* GeH₃Cl (space group Cmc2₁): rVV10 volume per atom 14.9 Å^3/atom
* alpha-TeO₂ (space group P4₁2₁2): r2SCAN photon energy at which the absorption coefficient reaches 10 μm⁻¹ 3.764 eV, optical reflectance for 589 nm light 16.97 %, index of refraction at 589 nm 2.401, 589 nm extinction coefficient 0.000, index of refraction at 193 nm 1.919, 193 nm extinction coefficient 1.421 [experiment: refractive index 2.27 (at 633 nm)]
* Li₉NTe₃ (space group Pm-3m): HSEsol photon energy at which the absorption coefficient reaches 10 μm⁻¹ 4.245 eV, optical reflectance for 589 nm light 17.16 %, index of refraction at 589 nm 2.414, 589 nm extinction coefficient 0.000, index of refraction at 193 nm 2.266, 193 nm extinction coefficient 2.250
* Nb5Te2 (space group I4/mmm): r2SCAN+D3(BJ) calculated energy gap 0.00 eV
* C₈H₆N₂O₂Se₄ (space group P-1), on the lattice of C8H6N2O2S4: rVV10 calculated direct gap Eg,dir 0.450 eV
* In₂Ti₆O (space group Fm-3m): SevenNet-0 (machine-learned potential) longitudinal acoustic velocity (polycrystalline average) 5.533 km s⁻¹, aggregate shear-wave velocity VS 2.181 km s⁻¹, Debye temperature (elastic) 290.9 K
* Lu₆Se₅ (space group C2/m), -1.6% biaxial strain in the (001) plane: PBEsol average DOS within approximately ±0.4 eV of the Fermi level 0.506 states/eV per atom, elastic strain energy 3.765 meV atom⁻¹, average in-plane normal stress (+ tensile, − compressive) -1.496 GPa
* Co₇Nb (space group Fm-3m): PET-OMat-S (machine-learned potential) (remark: without LO-TO splitting) highest phonon wavenumber at q = 0 (without LO–TO splitting) 268 cm^-1
* C₇H₅AtO₂ (space group P2₁): rVV10 enthalpy of formation -0.24 eV atom⁻¹
* GaCr₂VB₄ (space group Pmmm): PBEsol minimum optical phonon frequency ω_min at the Γ point (imaginary modes negative) 149.8 cm^-1
* Mg₄SSe₂Te (space group Ama2): r2SCAN hole effective mass (harmonic mean over directions) 0.543 mₑ, median energy of optical transitions 6.577 eV, total energy with respect to the I-42m-ordered phase 13.79 meV atom⁻¹
* L10 PtFe (space group P4/mmm), at 4 GPa: HSE06 average DOS within approximately ±0.2 eV of the Fermi level 0.350 states/eV per atom, spin polarization near the Fermi level -42.65 %, largest atomic spin magnetic moment 3.352 μB [experiment: PtFe (P4/mmm): ordered moment 2.8 μB (for Fe, by neutron diffraction, on a bulk sample)]
* TcCsF₆ (space group R-3m), +3% biaxial strain in the (0001) plane: r2SCAN (remark: doubtful: the average over energy may be far from the value at the Fermi level itself, and can even change the other way) average DOS within approximately ±0.2 eV of the Fermi level 1.978 states/eV per atom
* Al₂TeSe₂ (space group P1), on the lattice of Ga2TeSe2: HSE06 calculated direct gap Eg,dir 3.012 eV
* In₃Pt₃La₂ (space group Amm2): PBEsol average DOS within approximately ±0.2 eV of the Fermi level 0.479 states/eV per atom
* Al₄Co₅Ta (space group P4/mmm), at 12 GPa: r2SCAN volume strain εV -5.030 %